Simulation summary

La2Y2Sc2O9 (Cm), neutral Sc-on-Y antisite (7-fold site), 30-atom cell by PBEsol => calculated maximum gap around the Fermi energy 3.772 eV, calculated energy of the lowest unoccupied state relative to the highest occupied state 3.772 eV
HfS3 (P21/m, monoclinic), Y on the Hf site, substitution level 1/8 by rVV10 => calculated maximum gap around the Fermi energy 1.146 eV, calculated energy of the lowest unoccupied state relative to the highest occupied state 0.000 eV; vs measured: undoped HfS3 (monoclinic P2_1/m, P21/m): band gap 2.45 eV (single crystal, UV-VIS absorption)
NpAl3 (Pm-3m), La substituting for Np, 1 in 8 by HSE06 (remark: doubtful) => calculated maximum gap around the Fermi energy 0.740 eV, calculated energy of the lowest unoccupied state relative to the highest occupied state 0.740 eV
cinnabar-phase CdTe by r2SCANh => calculated maximum gap around the Fermi energy 1.031 eV, calculated energy of the lowest unoccupied state relative to the highest occupied state 1.031 eV; vs measured: CdTe (phase not stated): band gap 1.5 eV (unstressed)